First-principles data

lithium iron(II) phosphate (LiFePO₄) (space group R3̄), +1.5% biaxial strain in the (0001) plane
functional: DFT-PBE
remark: not the ground state
strain normal to the (0001) plane: -0.995 %

ordered MoS₀.₂₅Se₁.₇₅ (space group Pm), +1% uniaxial strain along [100]
functional: rVV10
volume: 21.1 Å³/atom

NiFe (space group C2/m), -0.75% biaxial strain in the (001) plane
functional: DFT (LDA)
density of states within about 0.2 eV of the Fermi level: 0.837 states/eV per atom
mean Fermi velocity: 3.152 10⁵ m/s
spin polarisation near the Fermi level: -61.32 %
largest spin moment on one atom: 2.657 μB
experiment: unstrained NiFe (alloy, Fm-3m): ordered moment 2.6 μB (for Fe, neutron diffuse scattering)

cadmium metastannate (CdSnO₃) (space group R32), -1.5% biaxial strain in the (11-20) plane
functional: DFT-PBE
remark: doubtful
hole mass (harmonic mean over directions): 1.399 m_e

MoSiC2 (space group P3m1), +1.6% biaxial strain in the (0001) plane
functional: PET-OMat-S (machine-learned potential)
energy relative to the unstrained cell: 6.155 meV/atom
mean in-plane stress, positive in tension: 5.005 GPa

Sr2PbSnO6 (space group C2/m)
functional: SevenNet-0+D3(BJ) (machine-learned potential)
bulk modulus: 127 GPa

CoNiSi4 (space group R-3m), +1% biaxial strain in the (0001) plane
functional: PW91
density of states within about 0.2 eV of the Fermi level: 0.188 states/eV per atom

ordered In₀.₅Ga₀.₅P₀.₅Sb₀.₅ (space group P3m1), +2.4% biaxial strain in the (0001) plane, other dimensions held
functional: MACE-MPA-0+D3(BJ) (machine-learned potential)
energy relative to the unstrained cell: 13.17 meV/atom
mean in-plane stress, positive in tension: 3.036 GPa

HfWO₄ (space group Cmmm)
functional: MACE-MPA-0 (machine-learned potential)
remark: doubtful: it relaxed to a cell whose proportions differ from the given one's by over 8%
lowest optical phonon at the zone centre (negative if imaginary): -188.4 cm⁻¹

Cu₂NiO₃ (space group P4₂/mmc), +2.4% uniaxial strain along [110]
functional: DFT-PBE
density of states within about 0.4 eV of the Fermi level: 0.636 states/eV per atom
energy relative to the unstrained cell: 0.842 meV/atom
uniaxial stress, positive in tension: 1.209 GPa

ordered MgGe₀.₅Si₀.₅N₂ (space group P2₁), +1% biaxial strain in the (010) plane, other dimensions held
functional: PBE+D3
hole mass (harmonic mean over directions): 1.562 m_e

ordered Zr₀.₅Ti₀.₅N (space group R3̄m)
functional: DFT-PBEsol
density of states within about 0.2 eV of the Fermi level: 0.402 states/eV per atom
mean Fermi velocity: 6.745 10⁵ m/s

HfSnS₃O (space group Cm), +3.6% uniaxial strain along [010]
functional: DFT-PBE
hole mass (harmonic mean over directions): 1.248 m_e
energy relative to the unstrained cell: 9.476 meV/atom
uniaxial stress, positive in tension: 3.884 GPa

ZrWN₂ (space group P3m1)
functional: SevenNet-0 (machine-learned potential)
bulk modulus: 319 GPa

PtCoNi₂Si₈ (space group Cm)
functional: SevenNet-0 (machine-learned potential)
volume: 13.9 Å³/atom

ZrSnS4, sheet, +0.8% uniaxial strain in its plane, at right angles to a shortest lattice vector
functional: DFT-PBEsol
energy relative to the unstrained cell: 0.291 meV/atom
uniaxial stress, positive in tension: 0.443 N/m

lithium niobite (LiNbO₂) (space group P6̄m2)
functional: DFT-PBEsol
density: 5.532 g/cm³
mean distance to the nearest neighbour: 2.056 Å
lattice constant a: 2.860 Å
lattice constant c: 22.34 Å

NaMn₂InTe₄ (space group I4̄2m)
functional: PBEsol+U
largest spin moment on one atom: 4.483 μB

LaBi₃O₈ (space group Cm), +1.5% biaxial strain in the (100) plane
functional: DFT-PBEsol
volume: 15.1 Å³/atom

TiTa₂W₃ (space group P2/m), +2.4% biaxial strain in the (100) plane, other dimensions held
functional: EAM (force field)
energy relative to the unstrained cell: 29.08 meV/atom
mean in-plane stress, positive in tension: 10.99 GPa

NaCl-type stannous sulfide
functional: DFT-PBEsol
volume: 23.6 Å³/atom
experiment: volume 24.39 Å³/atom (diffraction)

Li₂Sr₆SbAsO₁₂ (space group R3̄), -0.8% biaxial strain in the (11-20) plane
functional: r2SCAN+SOC
remark: doubtful
hole mass (harmonic mean over directions): 2.069 m_e

germanium(II) selenide (GeSe), sheet, +1% uniaxial strain in its plane, at right angles to a shortest lattice vector
functional: DFT-PBE
computed smallest direct gap: 0.939 eV

Pb₃Co₂Ge₄O₁₄ (space group P1)
functional: PBE+U
formation energy: -1.78 eV/atom

AuGaO2 (space group P63/mmc)
functional: DFT-PBE
elastic constant C44: 28.75 GPa
Poisson's ratio (Hill average): 0.340
longitudinal speed of sound in a polycrystal: 4.761 km/s
transverse speed of sound in a polycrystal: 2.343 km/s
elastic Debye temperature: 337.0 K

Fe4Pt5Ni7 (space group P-4m2), +4.5% shear strain between [100] and [001]
functional: DFT-PBEsol
computed band gap: 0.00 eV

MnPd₂Sb (space group P4/mmm), spins ferromagnetic
functional: PW91
magnetic moment: 1.03 μB/atom
experiment: MnPd2Sb (L21): saturation moment per atom 1.1 μB (spontaneous magnetisation at 4.2 or 5 K)

ScRh6C2S2 (space group Pm)
functional: DFT-PBEsol
shortest distance from Sc to its first shell of neighbours: 2.439 Å
longest distance from Sc to its first shell of neighbours: 2.525 Å

Sn₂GeN₄ (space group P2₁/m)
functional: DFT-PBEsol
bulk modulus: 136 GPa

tetragonal germanium(IV) oxide
functional: DFT-HSE06
computed band gap: 3.16 eV
experiment: band gap 4.68 eV (rutile)

ScTaO4 (space group Cmc21), -1.5% uniaxial strain along [010]
functional: DFT-PBEsol
volume: 12.5 Å³/atom

CsCl-type iron monoaluminide, +2% biaxial strain in the (110) plane
functional: DFT-r2SCAN
magnetic moment: 0.97 μB/atom